| formula | space group | case | theory | remark | result | expt. |
|---|---|---|---|---|---|---|
| filled skutterudite CeRu4P12 | - | - | BEEF-vdW | - | cell volume per atom 15.6 Å^3/atom | - |
| Ta4AlC3 | P63/mmc | - | HSE | without LO-TO splitting | highest Γ-point phonon frequency 701 cm-1 | highest zone-centre phonon 685 cm⁻¹ (α, highest Raman-active mode, E1g, Raman spectroscopy) |
| gamma′-Fe4N | Pm-3m | - | HSE | - | Fe spin magnetic moment ms 3.24 Bohr magnetons | ordered moment 3 μB (for Fe, corner site) |
| rock-salt BaTe | Fm-3m | on the r2SCAN+rVV10 structure | G₀W₀@PBE | - | computed Eg (direct) 3.25 eV | - |
| δ-NaAsSe2 | - | - | HSEsol | - | computed energy band gap 1.70 eV | NaAsSe2 (gamma, monoclinic Pc): band gap 1.87 eV (powder, 300 K, diffuse reflectance) |
| γ-Si3N4 | Fd-3m | - | BEEF-vdW | - | cell volume per atom 8.4 Å^3/atom | Si3N4 (P63/m): volume 10.39 Å³/atom (200 K, diffraction) |
| CoF2 | P42/mnm | - | BEEF-vdW | - | cell volume per atom 12.4 Å^3/atom | volume 11.69 Å³/atom (diffraction) |
| TlSe-type TlS | - | geometry from r2SCAN plus rVV10 nonlocal correlation | r²SCAN0 | - | computed energy band gap 1.87 eV | band gap 0.9 eV |
| tetragonal Mo2N | - | - | PBE0 | - | formation energy per atom -0.23 eV atom⁻¹ | formation enthalpy -81.9 kJ/mol (at 298 K, by combustion calorimetry) |
| Ca2CuO3 | Immm | - | revPBE+D3 | - | a-axis lattice constant 3.219 Å; cell length b 3.798 Å; lattice parameter c 12.109 Å | a = 3.259, b = 3.779, c = 12.239 Å (diffraction, on the paper's own axes) |
| calcite-type FeBO3 | - | at the r2SCAN+U geometry | G₀W₀@r²SCAN | - | computed Eg (direct) 3.27 eV | - |
| B2 CoAl | Pm-3m | - | optB86b-vdW | - | elastic constant C33 314 GPa; elastic constant C44 145 GPa; elastic constant C66 145 GPa | - |
| Cs2ZnGe3S8 | P21/c | - | LAK | it relaxed far from the starting structure | a-axis lattice constant 7.371 Å; cell length b 17.236 Å; lattice parameter c 15.566 Å; β 125.00 degrees | - |
| rutile-type MnF2 | - | - | PBEsol+U, on the crystal relaxed again in that, with a U of 3.9 eV on Mn | the highest of several in any direction | LO phonon frequency at Γ 480 cm-1 | - |
| GdAg2 | I4/mmm | - | vdW-DF2 | - | a-axis lattice constant 3.946 Å; lattice parameter c 9.572 Å | a = 3.728, c = 9.296 Å (MoSi2 type, X-ray diffraction) |
| rutile SnO2 | P42/mnm | on the r2SCAN structure | LC-ωPBE | - | computed energy band gap 8.45 eV | band gap 3.5 eV (rutile) |
| zinc-blende GaP | F-43m | on the r2SCAN structure | B3LYP | - | computed energy band gap 2.81 eV | band gap 2.25 eV (zincblende, indirect) |
| HfAu3 | Pmmn | - | OFR2 | - | formation energy per atom -0.51 eV atom⁻¹ | - |
| B2 PdAl | Pm-3m | - | rev-vdW-DF2 | - | cell volume per atom 14.3 Å^3/atom | - |
| SnP2S6 | R3 | - | GGA-PBE | - | formation energy per atom -0.28 eV atom⁻¹ | - |
| ScRh3 | Pm-3m | - | optB88-vdW | - | formation energy per atom -0.66 eV atom⁻¹ | formation enthalpy -206.8 kJ/mol (powder, direct synthesis calorimetry) |
| skutterudite PrRu4P12 | - | - | LAK | - | formation energy per atom -0.65 eV atom⁻¹ | - |
| hexagonal close-packed Lu | - | - | B3LYP | - | cell volume per atom 30.6 Å^3/atom | volume 29.69 Å³/atom (diffraction) |
| tetragonal zircon BiVO4 | I4_1/amd | - | optB88-vdW | - | isotropic modulus of rigidity 35.3 GPa; tensile modulus (isotropic) 96.2 GPa; aggregate Poisson's ratio 0.365; elastic constant C11 200 GPa; elastic constant C12 43.0 GPa; elastic constant C13 85.6 GPa | - |